## K2PtP2 in Cmcm
DFT (PBE) results
volume: 25.5 Å³/atom

## BaMo$_2$O$_4$ in Cmcm
r²SCAN+U results
volume: 13.5 Å³/atom

## lithium nickel oxide in I4$_1$/amd
r2SCAN meta-GGA results
volume: 8.3 Å³/atom

## SrIr$_2$B$_2$ in Fddd
r2SCAN meta-GGA results
volume: 15.3 Å³/atom
experiment: volume 15.19 Å³/atom (diffraction)

## CdNiTe in F$\bar{4}$3m
r2SCAN meta-GGA results
volume: 20.1 Å³/atom

## BaRh$_2$GeAs in I4mm
r2SCAN meta-GGA results
volume: 21.6 Å³/atom

## CuInSiS$_4$ in I$\bar{4}$
r2SCAN meta-GGA results
volume: 21.8 Å³/atom

## Ac2AgHg in Fm-3m
r2SCAN meta-GGA results
volume: 31.9 Å³/atom

## Na2FeO4 in Fd-3m
r²SCAN+U results
volume: 12.2 Å³/atom

## AlB$_6$ in Pm$\bar{3}$m
DFT (PBE) results
volume: 10.2 Å³/atom

## orthorhombic tin monoselenide in Pnma
r2SCAN meta-GGA results
volume: 28.3 Å³/atom
experiment: SnSe (Fm-3m): volume 27.27 Å³/atom (diffraction)

## Mn$_2$ReO$_6$ in P4$_2$/mnm
r²SCAN+rVV10 results
volume: 10.3 Å³/atom

## Ba$_2$CuReO$_6$ in P6$_3$mc, no spin
r2SCAN meta-GGA results
volume: 14.0 Å³/atom

## BaTcPF in P4/nmm
r2SCAN meta-GGA results
volume: 20.1 Å³/atom

## platinum(II) iodide in R$\bar{3}$
r²SCAN+D4 results
volume: 33.2 Å³/atom

## Ti2MnFeCo4 in R3m
r2SCAN meta-GGA results
volume: 12.5 Å³/atom

## RhPd$_2$H$_5$ in I$\bar{4}$m2
DFT (PBEsol) results
volume: 7.4 Å³/atom

## K$_2$SiSe$_4$ in C2/m
r²SCAN+rVV10 results
volume: 29.9 Å³/atom

## Os$_6$Ir in Pnma
r2SCAN meta-GGA results
volume: 14.0 Å³/atom

## elpasolite Rb$_2$NaYF$_6$ in Fm$\bar{3}$m
r²SCAN0 results
volume: 17.0 Å³/atom
experiment: volume 17.59 Å³/atom (diffraction)

## chromium(II) sulfide in I4/m
HSE06+D3 results
volume: 18.4 Å³/atom
experiment: CrS (P63/mmc): volume 14.81 Å³/atom (diffraction)

## CsHgCl$_3$ in P4/mbm
HSE06 hybrid DFT results
volume: 32.8 Å³/atom
experiment: CsHgCl3 (P21/c): volume 31.11 Å³/atom (diffraction)

## Cs$_2$Co$_2$O$_5$ in R32
r²SCAN+U results
volume: 22.2 Å³/atom

## LaPt$_2$AlSn in P4/nmm
r2SCAN meta-GGA results
volume: 21.2 Å³/atom

## Ba$_2$AmZrO$_6$ in P4/mmm
r2SCAN meta-GGA results
volume: 15.9 Å³/atom

## NiTiS$_3$ in R$\bar{3}$
r2SCAN meta-GGA results
volume: 17.4 Å³/atom

## Fe$_2$Si$_2$O$_7$ in C2/m
r2SCAN meta-GGA results
volume: 10.7 Å³/atom

## Zn$_2$AlSi$_2$N$_5$ in C222$_1$
DFT (PBE) results
volume: 10.5 Å³/atom

## IrTe$_6$Cl$_3$ in R$\bar{3}$c
r²SCAN+rVV10 results
volume: 29.1 Å³/atom

## Ba$_2$Bi$_2$Nb$_3$O$_{12}$ in I4/mmm
r2SCAN meta-GGA results
volume: 14.0 Å³/atom

## AgPdCrF$_6$ in P2/m
r²SCAN+U results
volume: 14.3 Å³/atom

## orthorhombic perovskite lutetium cobaltite
DFT (PBEsol) results
volume: 9.8 Å³/atom
experiment: volume 10.01 Å³/atom (diffraction)